{"formula": "Be2C", "sg": "Fm-3m", "lab value": "volume 6.77 Å³/atom (diffraction)", "xc": "r²SCANh", "volume [Å3/atom]": 7}